According to EAM (force field), WRe (space group P3m1) (at 16 GPa) has a V/N of 14 Å³/atom.
At the GFN1-xTB (tight binding) level, HfTi3O8 (space group Cmmm, no. 65) (+1% biaxial strain in the (001) plane) shows a strain energy of 1.481 meV per atom and an average in-plane stress (tensile positive) of 2.425 GPa.
According to SevenNet-l3i5 (machine-learned potential), MnFeCo6 (space group P4/mmm, no. 123) has a G_VRH of 76.30 GPa, an E_Hill of 200.8 GPa, a C11 of 216.7 GPa, a C12 of 154.8 GPa, a C13 of 166.7 GPa and a C33 of 231.5 GPa.
At the LAK level, Pt3Zn (space group Pm-3m, no. 221) (on the lattice of Ag3Zn) shows a near-Fermi-level density of states (DOS, window half-width ≈ 0.2 eV) of 1.128 states/eV per atom and an average Fermi velocity of 3.626 10⁵ m/s.
According to PBE+D3(BJ), W4Se5Te3 (space group P3m1) (-1.5% biaxial strain in the (0001) plane) has an out-of-plane strain ε_⊥ for the (0001) orientation of 0.621 %.
At the rSCAN level, ZrNbCN (space group R3m, no. 160) shows a near-Fermi-level density of states (DOS, window half-width ≈ 0.2 eV) of 0.325 states/eV per atom and an average Fermi velocity of 6.685 10⁵ m/s.
At the DFT (PBEsol) level, Mo (space group Im-3m) shows a C44 of 107.3 GPa. In experiments on it, the C44 is 110 GPa (bcc, single crystal, 298 K).
At the DFT (PBE) level, Cs2Cu2Cl3I3 (space group Cm, no. 8) shows an a-axis lattice constant of 13.78 angstrom, a unit-cell edge length b of 7.437 angstrom, a unit-cell parameter c of 7.068 angstrom, a crystallographic density D_x of 4.035 g/cm3, a ⟨d_NN⟩ of 2.674 angstrom and a lattice angle β of the conventional cell of 91.17 deg.
At the DFT (PBEsol) level, Si2N2O (space group Cmc21, no. 36) (+3% biaxial strain in the (001) plane) shows an a-axis lattice constant of 9.199 angstrom, a unit-cell edge length b of 5.686 angstrom, a unit-cell parameter c of 4.813 angstrom, a crystallographic density D_x of 2.643 g/cm3, a ⟨d_NN⟩ of 1.687 angstrom and a shortest center-to-vertex distance in the O coordination polyhedron of 1.655 angstrom. In experiments on Si2N2O (Cmc21), a = 8.871, b = 5.491, c = 4.85 Å (diffraction, on the paper's own axes). In experiments on unstrained Si2N2O (sinoite, Cmc21), the density is 2.84 g/cm³ (calculated density).
According to DFT (PBE), Mg2GeSnN4 (space group Pc, no. 7) (+1% biaxial strain in the (001) plane) has a hole effective mass (harmonic mean over directions) of 0.540 m0, a strain energy of 1.889 meV per atom and an average in-plane stress (tensile positive) of 2.413 GPa.
At the DFT (PBE) level, Si3GeSn2 (space group Imm2, no. 44) (+2% biaxial strain in the (001) plane, other dimensions held) (remark: doubtful) shows a near-Fermi-level density of states (DOS, window half-width ≈ 0.2 eV) of 0.088 states/eV per atom.
At the hybrid DFT (HSE06) level, CoTiF6 (space group Fm-3m, no. 225) (-3% biaxial strain in the (001) plane) (remark: not the ground state) shows a net magnetic moment μ of 0.4 μB per atom.
At the SevenNet-l3i5 (machine-learned potential) level, GaB2N3 (space group C2/m) (remark: doubtful: it includes the strain energy of another functional's geometry) shows an E_form of -0.7 eV/atom.
According to PBE+D3(BJ), TiMoSSe3 (space group P3m1, no. 156) (-3% biaxial strain in the (0001) plane) has a V/N of 19 Å³/atom.
At the DFT (PBEsol) level, Y2ZnSe4 (space group P3m1, no. 156) (at 1.5 GPa) shows an a-axis lattice constant of 4.500 angstrom, a unit-cell parameter c of 11.92 angstrom, a crystallographic density D_x of 4.440 g/cm3, a ⟨d_NN⟩ of 2.546 angstrom and an average distance from the Zn site to its 4 nearest neighbors of 2.579 angstrom.
According to CHGNet 0.3.0 (machine-learned potential), ErSi2 (space group P6/mmm) (-3% biaxial strain in the (0001) plane) has a strain energy of 17.49 meV per atom and an average in-plane stress (tensile positive) of -5.878 GPa.
At the DFT (r2SCAN) level, TaSbO5 (space group P2/m) shows a theoretical VBM–CBM gap of 1.0 eV.
According to DFT (PBE), RuCuGa4 (space group Pmmm, no. 47) (+1.5% biaxial strain in the (001) plane) has a near-Fermi-level density of states (DOS, window half-width ≈ 0.2 eV) of 0.359 states/eV per atom.
According to r2SCAN+D3(BJ), Ga2TeSe (space group R3m, no. 160) (-1.2% biaxial strain in the (0001) plane) has a theoretical VBM–CBM gap of 1.0 eV. In experiments on GaTe0.5Se0.5 (alloy, monoclinic, C2/m), the band gap is 1.8 eV (nanostructure, photoluminescence).
At the DFT (PBEsol) level, a 2D slab of MoWS2Te2 (remark: doubtful) shows an IP of 4.5 eV.
According to DFT-LDA, a 2D slab of CoCl2 has a lowest zone-center optical phonon frequency (negative if imaginary) of 161.1 cm^-1.
At the DFT (PBEsol) level, Cs2HgTe2 (space group Pbam, no. 55) shows an E_form of -0.8 eV/atom.
According to optB88-vdW, SrCu2As2 (space group P-3m1, no. 164) (-2.4% biaxial strain in the (0001) plane) has a near-Fermi-level density of states (DOS, window half-width ≈ 0.2 eV) of 0.552 states/eV per atom.
According to DFT (r2SCAN), MgCdZn2O4 (space group Amm2) has an electron effective mass m* of 0.23 m0.
At the DFT (PBEsol) level, InGa2YN4 (space group P3m1, no. 156) shows a lowest zone-center optical phonon frequency (negative if imaginary) of 52.44 cm^-1.
At the PBE0 level, HfZr3O8 (space group I-42m, no. 121) (-3.6% biaxial strain in the (001) plane) shows a theoretical E_g^dir of 6.890 eV.
According to DFT (PBEsol), CdZnO2 (space group R3m, no. 160) has a crystallographic density D_x of 6.257 g/cm3 and a ⟨d_NN⟩ of 2.018 angstrom.
At the GW (G0W0 from LDA) level, rocksalt CsBr (space group Fm-3m, no. 225) (-4.5% biaxial strain in the (001) plane, other dimensions held) shows a theoretical E_g^dir of 6.657 eV. In the lab, unstrained CsBr (Pm-3m) shows a band gap of 7.3 eV.
At the DFT (PBEsol) level, chalcopyrite CuInSe2 (space group I-42d) (+1.5% biaxial strain in the (001) plane) (remark: without LO-TO splitting) shows a top zone-centre optical mode of 205 cm^-1. In experiments on unstrained CuInSe2 (I-42d), the highest zone-centre phonon is 212 cm⁻¹ (unpolarised far-infrared reflectivity).
According to GFN1-xTB (tight binding), wurtzite GaAs (space group P63mc) (+0.75% biaxial strain in the (0001) plane) has a strain energy of 1.020 meV per atom and an average in-plane stress (tensile positive) of 0.909 GPa.
At the HSE06@PBE level, AgO (space group P21/c, no. 14) (-0.8% biaxial strain in the (001) plane) (remark: doubtful: the step to a band edge, which was taken from another method's bands, may not hold here) shows a theoretical E_g^dir of 0.601 eV.
At the hybrid DFT (HSE06) level, a sheet of TlBr shows an IP of 6.0 eV.